compound, symmetry, system, observed, theory, remark, result
intermetallic Cu₃Sn, P6₃/mmc, -, -, PBEsol, -, electronic density of states near the Fermi level (within about 0.2 eV) 0.257 states/eV per atom
wurtzite boron nitride, -, under 4 GPa, "BN (hexagonal, AA' stacking, P63/mmc) at ambient pressure: highest zone-centre phonon 1367 cm⁻¹ (infrared spectroscopy)", PET-OMAD-S (machine-learned potential), without LO-TO splitting, maximum zone-center phonon frequency (no LO-TO splitting) 1142 1/cm